First-principles data

1. In₂PSb(11-20) (R3m, no. 160), thickness t = 6.6 Å: GGA-PBEsol electron affinity 4.6 eV
2. AgLiCl₂(110) (P4/mmm, no. 123), thickness t = 13.3 Å: GGA-PBE calculated band gap 1.3 eV
3. Ni3Al4 (C2/m): EAM (force field) bulk modulus 135 GPa
4. 2H-GaAgO₂, Sn substituting for Ga (SnGa), Sn doping level: 12.5%: GGA-PBEsol lattice constant a 3.020 Å, lattice constant c 12.52 Å, mean distance from the doped site to its 6 nearest neighbours 2.080 Å, change in volume per atom 3.638 %
5. Pt3SeS5 (P3m1), neutral S-on-Se antisite, 36-atom cell, from the pure elements: PET-OMAD-S (machine-learned potential) (remark: doubtful: it includes the strain energy of another functional's geometry) defect formation energy -0.1 eV
6. RhMg, (110) surface slab, thickness: approx. 11 Å: GGA-PBE density of states within about 0.2 eV of the Fermi level 0.806 states/eV per atom
7. antifluorite Na₂Se(110), thickness t = 14.5 Å: r2SCAN meta-GGA electron affinity 2.2 eV
8. ZrHf₂CN (R3m, no. 160): GGA-PBE (remark: doubtful: the average over energy may be far from the value at the Fermi level itself, and can even change the other way) density of states within about 0.4 eV of the Fermi level 0.522 states/eV per atom
9. GaYSc₃N₅ (Cmcm, no. 63): GGA-PBEsol mean distance from Y to its 6 nearest neighbours 2.301 Å
10. SiTe₂ (P-3m1, no. 164), isolated sheet, 5-layer: LDA (VWN) calculated band gap 0.0 eV
11. ThSe₃ (P2₁/m, no. 11): HSEsol calculated band gap 2.1 eV
12. PdHfSi (Pnma, no. 62): GGA-PBEsol lattice constant a 6.532 Å, lattice constant b 3.841 Å, lattice constant c 7.523 Å; vs experimental value: a = 6.57, b = 3.874, c = 7.565 Å (diffraction, on the paper's own axes)
13. GeAsSe (Pnna), sheet, 2 layers: HSEsol calculated band gap 2.5 eV
14. Nb₄C₃N (Fmm2, no. 42), neutral C vacancy (VC) (site 2 of 2), 24-atom supercell, elemental reference states: SCAN (remark: doubtful: it includes the strain energy of another functional's geometry) defect formation energy 1.0 eV
15. orthorhombic MnP(001) (Pnma, no. 62), thickness t = 5.8 Å: GGA-PBE mean distance to the nearest neighbour 2.280 Å, distance between the film's outermost nuclei 5.173 Å, shortest distance between two atoms 2.246 Å
16. FeMo₂(001) (Fmmm, no. 69), thickness t = 19.3 Å: GGA-PBE work function 4.9 eV